| Crystal | Space group | Case | Theory | ΔH_f [eV per atom] | experiment |
|---|---|---|---|---|---|
| Al3Os4Ta | P4/mmm | - | DFT-r2SCAN | -0.55 | - |
| MoTiB4 | P6/mmm | - | DFT-r2SCAN | -0.71 | - |
| BiCo2Sc5 | P4/mmm | - | DFT-r2SCAN | -0.39 | - |
| Ni4RhBe4Si | P4/m | - | DFT-r2SCAN | -0.53 | - |
| SnNb4Ta2C2P3 | P-6m2 | - | DFT-r2SCAN | -0.80 | - |
| rock salt HfN | - | - | DFT-r2SCAN | -1.88 | formation enthalpy = -373.6 kJ/mol (298 K, Kubaschewski thermochemical tables) |
| LiSi2N3 | Cmc21 | - | DFT-r2SCAN | -1.32 | - |
| IrLaSiO | P4/nmm | - | DFT-r2SCAN | -2.11 | - |
| AlBeCuSi2S7 | P6_1 | - | DFT-r2SCAN | -0.82 | - |
| Zn4TeS3 | I-42m | - | DFT-r2SCAN | -0.84 | - |
| InMgF3 | Pm-3m | - | r²SCAN+rVV10 | -2.99 | - |
| SnZr4In3Te4 | P-42m | - | DFT-r2SCAN | -0.73 | - |
| GaLiS2 | I-42d | - | DFT-r2SCAN | -1.19 | - |
| V3MgO4 | P-4m2 | - | DFT-r2SCAN | -2.39 | - |
| Ta5Ti3C4 | R3m | - | DFT-r2SCAN | -0.70 | - |
| Ga3Y | Pm-3m | - | DFT-r2SCAN | -0.54 | - |
| hexagonal CdS | - | - | r²SCAN+rVV10 | -0.79 | formation enthalpy = -161.9 kJ/mol (greenockite, 298.15 K) |
| Re3TaB2 | Fmm2 | - | DFT-r2SCAN | -0.36 | - |
| Ga2In4BeF8 | I-4m2 | - | r²SCAN+rVV10 | -2.11 | - |
| NiLaC2 | Amm2 | - | DFT-r2SCAN | -0.34 | - |
| Hf3CP | Cmcm | - | DFT-r2SCAN | -1.13 | - |
| Nb2N | P-3m1 | no spin | DFT-r2SCAN | -0.92 | Nb2N (hexagonal, P63/mmc): formation enthalpy = -61.1 kcal/mol |
| ReZrSi | P4/nmm | - | DFT-r2SCAN | -0.59 | - |
| Ti3N | R-3m | - | DFT-r2SCAN | -1.03 | - |
| Mo2NbBC | Cmcm | - | DFT-r2SCAN | -0.39 | - |
| WHfC2 | P6_3/mmc | - | revTPSS | -0.64 | - |
| Ga2Zn3Nb9C4 | P-6m2 | - | DFT-r2SCAN | -0.44 | - |
| Al3Hf8Y | P4/mmm | - | DFT-r2SCAN | -0.19 | - |
| ZnRu2Ta | Fm-3m | - | DFT-r2SCAN | -0.40 | - |
| perovskite-type Rh3YB | Pm-3m | - | DFT-r2SCAN | -0.83 | - |
| InTi3B4 | P-6m2 | - | DFT-r2SCAN | -0.91 | - |
| B27 TiSi | - | - | DFT-r2SCAN | -0.80 | formation enthalpy = -39.2 kcal/mol (298 K) |